K4CdAs2 (R-3m) | PBEsol | elastic stiffness c44: 4.92 GPa | Poisson's ratio (Hill): 0.289 | longitudinal sound velocity v_l (polycrystalline): 3.147 km s⁻¹ | polycrystalline shear wave velocity: 1.715 km s⁻¹ | Debye characteristic temperature from elastic data: 170.3 K
ordered Mg0.5Zn0.5GeO3 (R3) | SevenNet-l3i5 (machine-learned potential) | elastic stiffness c44: 47.19 GPa | Poisson's ratio (Hill): 0.309 | longitudinal sound velocity v_l (polycrystalline): 6.887 km s⁻¹ | polycrystalline shear wave velocity: 3.623 km s⁻¹ | Debye characteristic temperature from elastic data: 555.7 K
Co6PdPtSi8 (R3) | SevenNet-0 (machine-learned potential) | elastic stiffness c44: 67.94 GPa | maximum phonon frequency at Γ (simulation cell): 409.6 cm^-1 | alloy formation enthalpy from the R3 parent compounds Co3PdSi4 and Co3PtSi4: 0.704 meV/atom | Poisson's ratio (Hill): 0.359 | longitudinal sound velocity v_l (polycrystalline): 6.019 km s⁻¹ | polycrystalline shear wave velocity: 2.824 km s⁻¹
chalcopyrite cadmium germanium diarsenide | PBEsol | elastic stiffness c44: 38.25 GPa | Poisson's ratio (Hill): 0.296 | longitudinal sound velocity v_l (polycrystalline): 4.218 km s⁻¹ | polycrystalline shear wave velocity: 2.271 km s⁻¹ | Debye characteristic temperature from elastic data: 258.2 K; vs experiment: C44 42.1 GPa (tetragonal, single crystal, 298 K), Poisson's ratio 0.32, longitudinal speed of sound 3.78 km/s, Debye temperature 241 K (calorimetric, specific heat)